[EAM (force field)] Mg₂Cu₃Au in R3̄m (remark: doubtful: it relaxed to a cell whose proportions differ from the given one's by over 8%): volume = 16.1 Å^3/atom
[DFT-LDA] MoAg in R3̄m: D(E) averaged from about 0.2 eV below to about 0.2 eV above EF = 0.719 states/eV per atom, total energy with respect to the Cmmm structure = 18.33 meV atom⁻¹
[DFT-LDA] β-BiI: theoretical lowest direct bandgap = 0.417 eV; vs expt.: band gap = 0.12 eV (at 316 K, by angle-resolved photoemission, on a single crystal)
[DFT (PBE)] MoSeTe, 2D form, in-plane uniaxial ε = +1.5%, ⊥ shortest lattice translation, other dimensions kept constant: lowest optical-branch frequency at the BZ center (negative for an imaginary mode) = 132.2 1/cm
[PET-OMat-S (machine-learned potential)] Re2AlB2 in Cmmm: formation energy = -0.21 eV atom⁻¹
[PET-OMAD-S (machine-learned potential)] ordered Hf₀.₅Ti₀.₅Si₂ in Amm2, ε_[100] = +1.5%, uniaxial: volume = 15.0 Å^3/atom
[DFT (PBE)] KF in Fm-3m, +1.2% biaxial strain in the (111) plane: low-frequency dielectric constant = 6.7; vs expt.: unstrained KF (NaCl structure, Fm-3m): static permittivity = 5.39 (200 K)
[HSEsol] β-Sn₃N₄ in P6₃/m, biaxial ε∥ = -1%, (0001) plane: theoretical lowest direct bandgap = 1.402 eV; vs expt.: unstrained Sn3N4 (γ, spinel, Fd-3m): band gap = 1.55 eV
[DFT (PBEsol)] Cd₄As₂S in P3m1: lowest optical-branch frequency at the BZ center (negative for an imaginary mode) = -26.09 1/cm
[r2SCAN+rVV10] CrWN₂ in P6̄m2, (0001)-plane biaxial strain: -1.5%, cell clamped out of plane: D(E) averaged from about 0.2 eV below to about 0.2 eV above EF = 0.645 states/eV per atom, average vF = 2.347 10⁵ m/s, spin polarisation of the electronic states near the Fermi level = 80.98 %, largest atomic spin magnetic moment = 1.600 μ_B
[DFT (PBEsol)] AgInSe₂ in R3m (remark: doubtful): average vF = 2.935 10⁵ m/s
[WC] ordered EuGa₀.₅Al₁.₅ in R3̄m (remark: doubtful): D(E) averaged from about 0.2 eV below to about 0.2 eV above EF = 0.558 states/eV per atom, spin polarisation of the electronic states near the Fermi level = 6.36 %
[HSE06 hybrid DFT] Sn₂ZrSe₃Te₃ in P3m1: theoretical energy gap = 0.00 eV
[DFT (PBEsol)] monoclinic Cd₃TeO₆, biaxial ε∥ = +2%, (001) plane: a = 5.626 Å, unit cell dimension b = 5.777 Å, length of lattice vector c = 9.728 Å, ρ_calc = 7.270 g/cm^3, average distance from each atom to its closest neighbor = 2.047 Å, minimum distance from O to its nearest neighbors = 1.947 Å; vs expt.: Cd3TeO6 (P21/c): a = 5.499, b = 5.639 Å (X-ray diffraction, on the paper's own axes)
[DFT (PBE)] PtAgCuAl in Pmmm, ε_[001] = +2.4%, uniaxial: a = 3.596 Å, unit cell dimension b = 3.884 Å, length of lattice vector c = 4.279 Å, ρ_calc = 10.93 g/cm^3, average distance from each atom to its closest neighbor = 2.647 Å, minimum distance from Cu to its nearest neighbors = 2.647 Å
[HSE06@PBE] In₂GaAlN₄ in I4̄2m: theoretical energy gap = 1.66 eV